SrRhSn (P4/nmm) by r²SCAN => volume 25.8 Å³ per atom
Ga2AlPAs2 (P3m1), +1.5% biaxial strain in the (0001) plane by OFR2 => volume 22.2 Å³ per atom
CsAg (Pm-3m) by GGA-PBEsol (remark: without LO-TO splitting) => top optical phonon 64 cm⁻¹
V-Fe-Bi compound VFeBi (P63/mmc) by HSE12 (remark: doubtful: the cell isn't fully relaxed) => calculated band gap 0.00 eV
HfTi2Mo (Immm), on the lattice of HfTi2Cr by r²SCAN => density of states within about 0.2 eV of the Fermi level 1.016 states/eV per atom, mean Fermi velocity 3.324 10⁵ m/s
Ca4AsBiO (I4mm) by AM05 => calculated smallest direct gap 1.176 eV
zirconium cobalt silicide (ZrCo3Si2) (P6/mmm) by GGA-PBEsol => calculated band gap 0.00 eV
lanthanum nickel indium carbide (La2NiInC) (P4/mmm) by PET-OMat-S (machine-learned potential) => lowest optical phonon at the zone centre (negative if imaginary) 43.56 cm⁻¹
AgCoZnGa (F-43m), on the lattice of IrCoZnGa by HSE03 => net moment 0.40 μB per atom
VGa (Cmcm), +0.75% biaxial strain in the (001) plane by CHGNet 0.3.0 (machine-learned potential) => energy relative to the unstrained cell 0.458 meV/atom, mean in-plane stress, positive in tension 0.806 GPa
Y-Zn-Al compound YZn2Al (R-3m), lattice fixed to that of YPd2Al by r²SCAN => mean distance to the nearest neighbour 2.716 Å, mean distance from the Zn site to its 10 nearest neighbours 2.857 Å
Sr3Al2As3P (C2), ε_[100] = -2.4%, uniaxial by r²SCAN => calculated smallest direct gap 1.661 eV
SrOs2O6 (P-31m) by GGA-PBEsol => volume 13.7 Å³ per atom
rubidium nickel oxide (Rb2NiO2) (I4/mmm) by r²SCAN => highest zone-centre vibration of the computed cell 845.5 cm⁻¹, largest spin moment on one atom 1.319 μB
lithium zinc gallium sulfide (LiZn2GaS4) (I-42m) by HSE => volume 19.9 Å³ per atom
NbBSe (R-3m), ε_[1-100] = +0.75%, uniaxial by HISS+SOC => density of states within about 0.2 eV of the Fermi level 0.155 states/eV per atom
SrSiN2 (Cmce) by r²SCAN => energy of formation -1.39 eV per atom
Na2BaSnCl6 (R3) by TASK (remark: doubtful) => hole mass (harmonic mean over directions) 5.682 m_e
Y5Zn (P4/mmm) by GGA-PBEsol => lowest optical phonon at the zone centre (negative if imaginary) 61.45 cm⁻¹, resistivity from phonons at 300 K (in the basal plane) 52.49 μΩ cm, resistivity from phonons at 300 K (along c) 137.8 μΩ cm, electron-phonon coupling constant λ 0.471, electrons' mean free path at 300 K 2.728 nm
Na2AsPS4 (P1) by DFT-LDA (remark: doubtful) => static permittivity 9.5
CaAuAl (P4/nmm) by PET-MAD-S 1.6 (machine-learned potential) => energy of formation -0.71 eV per atom
zirconium niobium vanadium nitride (ZrNbVN3) (P-3m1) by MS-PBEl => volume 10.4 Å³ per atom
hafnium oxide (HfO2) (Pca21) by r²SCAN => volume 11.0 Å³ per atom [measured: HfO2 (P21/c): volume 11.53 Å³/atom (diffraction)]
LuLaC2 (R-3m) by vdW-DF-C09 (remark: doubtful: it includes the strain energy of another functional's geometry) => energy of formation 0.08 eV per atom